Formula, Symmetry, System, Method, Calculated E_gap [eV], experiment
Rb2TlLuF6, P1, -, HSE06, 6.54, -
MgSO4, Cmcm, start: r²SCAN, GW (G₀W₀@r²SCAN), 9.69, -
Be3Ga2B2S9, P1, -, HSE06, 3.69, -
Cs2Pd3S4, Fmmm, -, HSE06, 2.39, -
AuAlS2, P3221, -, HSE06, 2.58, -
NaNbB2O6, Pna21, -, r²SCAN, 4.31, -
Bi8Se9, R-3m, -, HSE06, 0.00, -
VF3 (vanadium trifluoride), R-3c, -, HSE06+D3, 3.07, -
Rb3TlAsTe4, P3, -, r²SCAN+rVV10, 1.01, -
RbNaNiP2, Cmcm, -, HSE06, 1.77, -
TlPb2TaSe5, I4/mcm, -, HSE06, 0.80, -
TiV3, P4/mmm, -, PBE, 0.00, -
TlCu3S2, P63/mmc, -, HSE06, 1.69, -
6H-plumbous iodide, -, -, G0W0 with spin-orbit coupling, 2.61, PbI2 (P-3m1): band gap 2.3 eV
CsAgTe, Pnma, -, DD-r²SCANH with spin-orbit coupling, 3.17, -
KAgLa2Se4, R-3m, -, r²SCAN, 2.42, -
K2SbF5 (potassium pentafluoroantimonate), Cmcm, -, PBE, 4.73, -
K3Co4O8, P-4, -, r²SCAN+U, 0.97, -
Lu2Zr5O13, P1, -, r²SCAN, 4.35, -
NaAlSiO4, P-6, -, HSE06, 6.81, -
ScTi5Cl12, P1, -, r²SCAN+U+rVV10, 1.08, -
CuCl (copper monochloride), P3, NSP calculation, r²SCAN, 1.75, CuCl (F-43m): band gap 3.4 eV
K2NaPuF6, Fm-3m, -, r²SCAN, 1.49, -
La2BeO4, P21/m, -, HSE06, 5.57, -
YSbO4, P2/c, -, HSE06, 4.39, -
Cs4Ag3Au, P4/mmm, -, HSE06, 0.00, -
half-Heusler ScNiSb, -, -, HSE06, 0.39, band gap 0.38 eV (Arrhenius fit of resistivity)
AgAuI2, C2/m, -, HSE06, 2.46, -
Ni3Ta2S8, C2/m, -, PBE, 0.46, -
2H-germanium monohydride, -, -, r²SCAN, 1.35, -
Ag2PdBr6, P-31m, -, HSE06, 0.55, -
ZnGaBS4, I-4, -, HSEsol, 3.79, -